Q: What does DFT-PBEsol give for Fe₄SeTe₃ (P6̄m2)?
A: The mean atomic volume is 16.7 A^3/atom.

Task: estimate the DFT-r2SCAN result for cuprostibite (dicopper antimonide) (-0.75% biaxial strain in the (001) plane).
Answer: average DOS within approximately ±0.2 eV of the Fermi level 0.277 states/eV per atom, ΔE vs. the undeformed cell 0.795 meV per atom and average in-plane stress (σxx + σyy)/2 (tensile > 0) -1.112 GPa

Task: estimate the PET-MAD-S 1.6 (machine-learned potential) result for a sheet of WTe2.
Answer: average in-plane Young's modulus of the sheet 66.15 N/m

Task: estimate the DFT-PBEsol result for Ga₂AlAsSb₂ (P3m1).
Answer: C33 114.6 GPa, C44 29.46 GPa, Poisson's ratio (Voigt–Reuss–Hill average) 0.256, hardness (Vickers, empirical estimate) 5.063 GPa, longitudinal wave velocity of the polycrystalline aggregate 4.506 km s⁻¹ and transverse wave speed cT in a polycrystalline solid 2.581 km s⁻¹

Task: estimate the DFT-PBEsol result for FeB₂ (iron diboride) (Pnma) (-2% biaxial strain in the (010) plane).
Answer: ΔE vs. the undeformed cell 13.21 meV per atom and average in-plane stress (σxx + σyy)/2 (tensile > 0) -15.37 GPa

Q: What does SevenNet-l3i5 (machine-learned potential) give for B₂AsSb (R3m)?
A: The ΔEf is 0.21 eV atom⁻¹.

Task: estimate the PW91 result for Cs₂S₃ (dicesium trisulfide) (Cmc2₁) (+1.8% shear strain between [010] and [001]).
Answer: CBM effective mass 0.68 m0

Q: What does r2SCAN+D3(BJ) give for BiAlSb₂Te₆ (R3m) (+0.8% biaxial strain in the (0001) plane)?
A: The lattice parameter a is 4.258 Å, the lattice parameter c is 61.22 Å, the theoretical density is 6.453 g/cc, the mean NN distance is 2.975 Å, the shortest Al–neighbor distance in the first coordination shell is 2.784 Å and the distance from Al to its farthest first-shell neighbor is 3.002 Å.

Q: What does rev-vdW-DF2 give for TaMoSe₄ (tantalum molybdenum selenide) (P6̄m2) (-0.8% uniaxial strain along [11-20])?
A: The lattice parameter a is 3.375 Å, the lattice parameter c is 12.99 Å, the theoretical density is 7.726 g/cc, the mean NN distance is 2.566 Å, the shortest Se–neighbor distance in the first coordination shell is 2.547 Å and the distance from Se to its farthest first-shell neighbor is 2.592 Å.

Task: estimate the DFT-PBE result for Sr₂TiMnO₆ (strontium titanium manganese oxide) (P4/mmm) (at 8 GPa) (remark: not the ground state; doubtful).
Answer: average DOS within approximately ±0.2 eV of the Fermi level 0.087 states/eV per atom and near-EF spin polarization 88.26 %

Task: estimate the DFT-PBEsol result for TiWNb2Co8 (P3m1).
Answer: average DOS within approximately ±0.4 eV of the Fermi level 1.479 states/eV per atom, near-EF spin polarization -3.22 % and maximum spin magnetic moment on a single atom 0.363 μB

Task: estimate the DFT-PBE result for WPb2 (P6222).
Answer: incompressibility 92 GPa

Q: What does MACE-MPA-0 (machine-learned potential) give for Al₅P₄Sb (I4̄)?
A: The arithmetic mean of the Voigt and Reuss shear moduli is 42.07 GPa, the Hill-averaged Young's modulus is 108.8 GPa, the C11 is 134.4 GPa, the C12 is 59.36 GPa, the C13 is 69.56 GPa and the C33 is 123.9 GPa.

Q: What does DFT-PBEsol give for Al₅As₂Sb₃ (I4̄m2) (remark: doubtful)?
A: The mean clamped-ion dielectric constant is 11.53.

Task: estimate the WC result for a freestanding sheet of CdSeMoO₆ (-3% biaxial strain in its plane).
Answer: IP 8.31 eV

Task: estimate the MACE-MPA-0 (machine-learned potential) result for Pb₂YNbO₆ (lead yttrium niobium oxide) (Fm3̄m).
Answer: mean atomic volume 15.2 A^3/atom

Q: What does DFT-PBEsol give for SnGe2SiO8 (Cmmm)?
A: The low-frequency dielectric constant is 14.7.

Task: estimate the SevenNet-0 (machine-learned potential) result for Na₂TaNbO₆ (sodium tantalum niobium oxide) (R3̄).
Answer: C11 230.9 GPa, C12 79.43 GPa, C13 83.77 GPa, C33 222.9 GPa and C44 -7.62 GPa

Task: estimate the DFT-r2SCAN result for GdFeO3-type barium zirconium sulfide.
Answer: distance from Ba to its farthest first-shell neighbor 3.337 Å

Task: estimate the DFT-PBE result for CdSeO3 (Pnma) (+0.8% biaxial strain in the (010) plane).
Answer: calculated band gap 3.32 eV

Task: estimate the DFT-PBEsol result for SnSi₄Ge₁₁ (Pm) (+2% biaxial strain in the (010) plane).
Answer: ΔE vs. the undeformed cell 8.753 meV per atom and average in-plane stress (σxx + σyy)/2 (tensile > 0) 2.939 GPa

Q: What does DFT-HSE06 give for Sn₃GeS₈ (P2/m) (on the lattice of Sn3GeSe8)?
A: The calculated band gap is 1.53 eV.

Task: estimate the DFT-r2SCAN result for RbLaTi₂O₆ (rubidium lanthanum titanium oxide) (P4/mmm).
Answer: calculated smallest direct gap 2.461 eV

Task: estimate the HSE06@PBE result for Al4Sb3P (P-43m) (-2% biaxial strain in the (001) plane).
Answer: calculated band gap 1.36 eV

Task: estimate the PET-OMAD-S (machine-learned potential) result for Ge₂SSe (R3̄m) (at 6 GPa).
Answer: lowest ω_opt(Γ) (< 0 if imaginary) 40.38 cm⁻¹

Q: What does r2SCAN+SOC give for PtSn4-type IrSn₄ (+1.5% biaxial strain in the (001) plane, other dimensions held)?
A: The calculated band gap is 0.00 eV.
Measurements on unstrained IrSn4 (I41/acd) find a band gap of 0 eV (a metal, no gap).

Q: What does DFT-PBEsol give for GaAl₂PAs₂ (P3m1) (at 4.5 GPa)?
A: The low-frequency dielectric constant is 11.7.

Task: estimate the DFT-r2SCAN result for intermetallic MoCr₂Pb₆ (C222) (remark: not the ground state; doubtful: it includes the strain energy of another functional's geometry).
Answer: ΔEf 0.50 eV atom⁻¹

Task: estimate the DFT-r2SCAN result for Sr₂HfSnO₆ (strontium hafnium tin oxide) (I4/m).
Answer: calculated band gap 4.96 eV

Task: estimate the DFT-PBEsol result for Ba2BiTaO6 (R-3) (remark: without LO-TO splitting).
Answer: ω_max(Γ) 761 cm⁻¹

Q: What does DFT-PBE give for YIn₂GaO₆ (yttrium indium gallium oxide) (R3) (-1% uniaxial strain along [1-100])?
A: The average transverse strain is 0.363 %.

Task: estimate the DFT-PBEsol result for GeTaCSn (P3m1) (at 4 GPa).
Answer: average DOS within approximately ±0.4 eV of the Fermi level 0.466 states/eV per atom